Simulation summary

## rhombohedral Bi₂Te₃, uniaxially strained by +1.6% along [0001]
rVV10 results
volume: 36.4 Å³ per atom
expt.: unstrained Bi2Te3 (R-3m): volume 33.87 Å³/atom (diffraction)

## β-cristobalite SiO2 [I-42d]
PBEsol+D3(BJ) results
volume: 14.4 Å³ per atom
expt.: SiO2 (P3121): volume 12.56 Å³/atom (diffraction)

## hexagonal Co₃HoB₂ [P6/mmm]
GGA-PBEsol results
volume: 10.4 Å³ per atom
expt.: volume 10.99 Å³/atom (diffraction)

## triclinic In₃B₃P₂Sb₃As [P1]
r²SCAN results
volume: 22.1 Å³ per atom

## tetragonal MoGe₂, uniaxially strained by +0.8% along [110]
MACE-MPA-0 (machine-learned potential) results
volume: 15.8 Å³ per atom
expt.: unstrained MoGe2 (Pnma): volume 15.65 Å³/atom (diffraction)

## CaNiSb2 [P4/nmm]
r²SCAN results
volume: 23.5 Å³ per atom

## L12 Pd₃Ti [Pm3̄m]
optPBE-vdW results
volume: 15.2 Å³ per atom
expt.: volume 13.94 Å³/atom (diffraction)

## orthorhombic CuCoIrTi [Pmmm]
GGA-PBEsol results
volume: 12.5 Å³ per atom

## monoclinic RhNiCo₂W₂ [C2], biaxial ε∥ = -0.8%, (001) plane
r²SCAN results
volume: 12.5 Å³ per atom

## trigonal TiW₃S₇Te [P3m1]
rev-vdW-DF2 results
volume: 19.0 Å³ per atom

## trigonal Al₂Mg₂Se₅ [P3̄m1], pressurized to 1 GPa
rev-vdW-DF2 results
volume: 22.8 Å³ per atom

## triclinic ordered AgCd₀.₅Zn₁.₅GaS₄ [P1], uniaxially strained by +3% along [010]
GGA-PBEsol results
volume: 20.9 Å³ per atom

## InTe [Pm-3m]
LDA results
volume: 26.6 Å³ per atom
expt.: InTe (Fm-3m): volume 29.22 Å³/atom (diffraction)

## rhombohedral ordered CaAuSi₀.₇₅Ge₀.₂₅ [R3]
GGA-PBEsol results
volume: 22.3 Å³ per atom

## tetragonal SnNb [I4/mmm]
r²SCAN results
volume: 22.6 Å³ per atom

## hexagonal ZnSe [P6₃mc], uniaxially strained by -1.6% along [112̄0]
Stillinger-Weber (force field) results
volume: 22.6 Å³ per atom
expt.: unstrained ZnSe (F-43m): volume 22.55 Å³/atom (diffraction)

## cubic Sn₂Bi₂O₇, biaxial ε∥ = -2%, (110) plane
HSE results
volume: 13.3 Å³ per atom

## hexagonal SnAl₃IrY₃Ge [P6̄]
GGA-PBEsol results
volume: 20.2 Å³ per atom

## cubic GaLuSc₆O [F4̄3m]
rMS-RPBEl results
volume: 21.6 Å³ per atom

## Pd8Mn [I4/mmm], spins alternating (001) planes
GGA-PBEsol results
volume: 14.4 Å³ per atom

## rhombohedral Al₂AgBa [R3̄m]
vdW-DF-C09 results
volume: 26.1 Å³ per atom

## rhombohedral Cd₇S₅SeTe [R3m], pressurized to 4.5 GPa
GGA-PBEsol results
volume: 20.0 Å³ per atom

## trigonal VTiZrN₃ [P3m1]
r²SCAN results
volume: 10.1 Å³ per atom

## face-centered cubic Zr
r²SCAN results
volume: 23.3 Å³ per atom
expt.: Zr (Im-3m): volume 23.72 Å³/atom (diffraction)